{"compound": "MgSc2Si2", "space_group": "P4/mbm", "system": "on the lattice of Sc2AlSi2", "method": "DFT-LDA", "remark": "doubtful", "density of states within about 0.2 eV of the Fermi level [states/eV per atom]": 0.386}
{"compound": "AsCuMn", "space_group": "P4/nmm", "system": "-2% biaxial strain in the (001) plane", "method": "HSE", "remark": "not the ground state; doubtful: it relaxed to a cell whose proportions differ from the given one's by over 8%", "density of states within about 0.2 eV of the Fermi level [states/eV per atom]": 0.179, "spin polarisation near the Fermi level [%]": -12.62, "largest spin moment on one atom [μB]": 4.525, "energy relative to the unstrained cell [meV/atom]": 5.334, "mean in-plane stress, positive in tension [GPa]": -2.636, "measured": "AsCuMn (tetragonal Cu2Sb type, P4/nmm): ordered moment = 3.6 μB (film, for Mn, 300 K, neutron diffraction)"}
{"compound": "Al3CuGa2Y3", "space_group": "P-62m", "method": "GGA-PBEsol", "density of states within about 0.2 eV of the Fermi level [states/eV per atom]": 0.410, "shear modulus (Hill average) [GPa]": 61.84, "Young's modulus (Hill average) [GPa]": 150.1, "elastic constant C11 [GPa]": 150.1, "elastic constant C12 [GPa]": 51.63, "elastic constant C13 [GPa]": 57.71}
{"compound": "AgCuLi", "space_group": "P3m1", "system": "on the lattice of PdAgCu", "method": "rMS-RPBEl", "density of states within about 0.2 eV of the Fermi level [states/eV per atom]": 0.285, "mean Fermi velocity [10⁵ m/s]": 10.38}
{"compound": "Cu3Ni3Sn2", "space_group": "Fmmm", "system": "-3% biaxial strain in the (100) plane", "method": "HSE", "density of states within about 0.2 eV of the Fermi level [states/eV per atom]": 0.346, "energy relative to the unstrained cell [meV/atom]": 14.88, "mean in-plane stress, positive in tension [GPa]": -6.418}
{"compound": "MgSc2Zn", "space_group": "P4mm", "method": "r²SCAN", "density of states within about 0.2 eV of the Fermi level [states/eV per atom]": 0.985, "mean Fermi velocity [10⁵ m/s]": 3.119, "Drude plasma energy (mean over directions) [eV]": 3.861, "Drude plasma energy (in the basal plane) [eV]": 4.350, "Drude plasma energy (along c) [eV]": 2.624, "resistivity times mean free path, ρλ (mean over directions) [10⁻¹⁶ Ω m²]": 12.52}
{"compound": "CoCu", "space_group": "Pm-3m", "method": "DFT-LDA", "density of states within about 0.2 eV of the Fermi level [states/eV per atom]": 0.814, "mean Fermi velocity [10⁵ m/s]": 3.389, "spin polarisation near the Fermi level [%]": -72.55, "largest spin moment on one atom [μB]": 1.344}
{"compound": "CsZn4BiAs2", "space_group": "P4/mmm", "system": "-2% uniaxial strain along [001]", "method": "revTPSS", "density of states within about 0.2 eV of the Fermi level [states/eV per atom]": 0.109}
{"compound": "LiPdP", "space_group": "F-43m", "system": "on the lattice of CuPdP", "method": "WC", "density of states within about 0.2 eV of the Fermi level [states/eV per atom]": 0.514, "mean Fermi velocity [10⁵ m/s]": 7.264}
{"compound": "Se2V", "space_group": "R3m", "system": "at 1 GPa", "method": "DFT-LDA", "density of states within about 0.2 eV of the Fermi level [states/eV per atom]": 0.865, "mean Fermi velocity [10⁵ m/s]": 1.984, "spin polarisation near the Fermi level [%]": -16.65, "largest spin moment on one atom [μB]": 0.435}
{"compound": "Ta2ZnAl", "space_group": "Amm2", "method": "LDA (VWN)", "density of states within about 0.2 eV of the Fermi level [states/eV per atom]": 0.480, "mean Fermi velocity [10⁵ m/s]": 3.808}
{"compound": "Mo8W", "space_group": "I4/mmm", "system": "+1.2% biaxial strain in the (100) plane", "method": "GGA-PBEsol", "density of states within about 0.2 eV of the Fermi level [states/eV per atom]": 0.612, "energy relative to the unstrained cell [meV/atom]": 7.534, "mean in-plane stress, positive in tension [GPa]": 6.437}